First-principles data

When NbVO5 (space group Pmn21) is calculated with DFT (PBE), the V/N is 13.6 A^3/atom.
When β-MoGe2 is calculated with MS2, the V/N is 14.8 A^3/atom. Measurements on MoGe2 (Pnma) find a volume of 15.65 Å³/atom (diffraction).
We ran DFT (PBE) on η-W4Ni2C and found that its V/N is 12.9 A^3/atom.
We ran PBE+D3(BJ) on tsumoite (BiTe) and found that its V/N is 33.7 A^3/atom. As measured, it has a volume of 33.89 Å³/atom (diffraction).
When defect chalcopyrite HgGa2S4 is calculated with PET-OMat-S (machine-learned potential), the V/N is 23.7 A^3/atom. Experimentally, it has a volume of 22.21 Å³/atom (diffraction).
When ordered Ga0.5Al1.5O3 (space group Cm) (+0.75% equibiaxial strain in (001)) is calculated with DFT (PBEsol), the V/N is 9.9 A^3/atom.
When LiAgF2 (space group R-3m) is calculated with PBE+D3, the V/N is 12.2 A^3/atom.
When BN (space group P63/mmc) is calculated with MACE-MPA-0 (machine-learned potential), the V/N is 5.4 A^3/atom. Experimentally, BN (F-43m) has a volume of 5.91 Å³/atom (diffraction).
When Al5InSb6 (space group P31m) is calculated with PET-OMAD-S (machine-learned potential), the V/N is 29.9 A^3/atom.
We ran PET-OMat-S+D3(BJ) (machine-learned potential) on Sb2S3 (space group R-3m) (+2.4% biaxial strain in the (0001) plane) and found that its V/N is 24.3 A^3/atom. In the lab, unstrained Sb2S3 (Pnma) shows a volume of 24.37 Å³/atom (diffraction).
We ran PET-MAD-S 1.6 (machine-learned potential) on Sn2NF4Cl (space group Pmmm) and found that its V/N is 20.0 A^3/atom.
We ran LAK on cubic perovskite RbMnF3 and found that its V/N is 15.1 A^3/atom.